Simulation summary

triclinic zinc tungsten oxide (P1, no. 1); mBEEF; calculated band-gap energy: 1.8 eV
1T-Nb2CS2 (P-3m1), at 0.5 GPa; rev-vdW-DF2; calculated band-gap energy: 0.0 eV [measured: Nb2CS2 (MXene) at ambient pressure: band gap 0 eV (a metal, no gap)]
monoclinic Sb4SSe5 (C2/m, no. 12); HSE12s; calculated band-gap energy: 0.0 eV
ZrNi4Sb (F-43m), +2.4% biaxial strain in the (001) plane; SOGGA; calculated band-gap energy: 0.0 eV
trigonal TaMoTiC3 (P3m1, no. 156), 8 GPa; DFT (LDA); calculated band-gap energy: 0.0 eV
hexagonal platinum monogermanide (P63/mmc, no. 194), with the lattice vectors of NiGe; DFT-r2SCAN; calculated band-gap energy: 0.0 eV [measured: unstrained PtGe (B31, Pnma): band gap 0 eV (a metal, no gap)]
rhombohedral ZnCa2SeO6 (R-3, no. 148); DFT (LDA); calculated band-gap energy: 1.5 eV
hexagonal Ga2U (P6/mmm, no. 191); BEEF-vdW; calculated band-gap energy: 0.0 eV [measured: band gap 0 eV (a metal, no gap)]
Pb3CdSSe3 (Imm2), +1% uniaxial strain along [100]; M06-SX; calculated band-gap energy: 1.5 eV
Pb4SnSe3Te2 (I4mm), -2% biaxial strain in the (001) plane; MS2; calculated band-gap energy: 0.4 eV
orthorhombic Co6WTa (Pmm2, no. 25), (001) biaxial strain, ε = -1%; DFT-HSE06; calculated band-gap energy: 0.0 eV
monoclinic C22H12S2 (P21, no. 4), +4.5% shear, axes [010] and [100]; PBEsol+D3 (remark: doubtful: the cells may differ in a second way, such as a distortion that only some of them made, so their differences needn't come from the stated change); calculated band-gap energy: 1.4 eV
trigonal VLiCs2I6 (P-3m1, no. 164), +3% uniaxial deformation along [0001], cell otherwise fixed; DFT-r2SCAN; calculated band-gap energy: 0.0 eV
cubic GaNiCoTa (F-43m, no. 216); DFT-HSE06; calculated band-gap energy: 0.0 eV
monoclinic Sn2Ge5Se3Te4 (Cm, no. 8), (100) biaxial strain, ε = +1%; GW (G0W0@r2SCAN) (remark: doubtful: the gap is so narrow that the bands may be crossed or inverted); calculated band-gap energy: 0.0 eV
trigonal Ti2NiCo6Si2 (P3m1, no. 156); DFT-HSE06; calculated band-gap energy: 0.0 eV
α-O (C2/m), -4.5% biaxial strain in the (100) plane; HSE06+D3(BJ); calculated band-gap energy: 3.9 eV
rhombohedral Cu6Ge (R-3m, no. 166), 2 GPa; mBEEF; calculated band-gap energy: 0.0 eV
Ir2Rh3Ag (P3m1); SCAN+rVV10; calculated band-gap energy: 0.0 eV
cubic BiInRb2Br6 (Fm-3m, no. 225); DFT-HSE06; calculated band-gap energy: 1.3 eV
V7Rh6 (R-3m); PBEsol+DMFT; calculated band-gap energy: 0.0 eV
tetragonal dicobalt boride (I4/mcm, no. 140), 5 GPa; DFT-HSE06; calculated band-gap energy: 0.0 eV [measured: Co2B (I4/mcm) at ambient pressure: band gap 0 eV (a metal, no gap)]
rhombohedral SnWS2Se2 (R3m, no. 160), 3 GPa; HSE06+D3(BJ) (remark: doubtful); calculated band-gap energy: 0.2 eV
rhombohedral Zn2SnPb2Te5 (R3m, no. 160); DFT-PBEsol; calculated band-gap energy: 0.0 eV
tetragonal ZnAuNi2 (P4/mmm, no. 123), 5 GPa; HISS (remark: doubtful: the cell isn't fully relaxed); calculated band-gap energy: 0.0 eV
tetragonal TiGeO4 (I-4, no. 82); DFT-HSE06; calculated band-gap energy: 6.2 eV
trigonal NbHf2Se2Te4 (P3m1, no. 156), (0001) plane strained biaxially by +4.5%, remaining dimensions unchanged; LDA+SOC; calculated band-gap energy: 0.0 eV
monoclinic CuNiCo2 (P21/m, no. 11), uniaxial strain ε = +3% along [100]; DFT-PBEsol; calculated band-gap energy: 0.0 eV
monoclinic Ag3NaFr4S4 (C2/m, no. 12), 4 GPa; DFT-PBEsol; calculated band-gap energy: 1.8 eV
tetragonal GaAlNi4Ti2 (P4/mmm, no. 123); HSEsol (remark: doubtful: it relaxed to a cell whose proportions differ from the given one's by over 8%); calculated band-gap energy: 0.0 eV
Mo7Ru (Im-3m); rMS-RPBEl; calculated band-gap energy: 0.0 eV
rhombohedral elemental selenium (R-3, no. 148), 1.5 GPa; HSE06+D3; calculated band-gap energy: 2.1 eV [measured: Se (rhombohedral (Se6 rings), R-3) at ambient pressure: band gap 1.9 eV]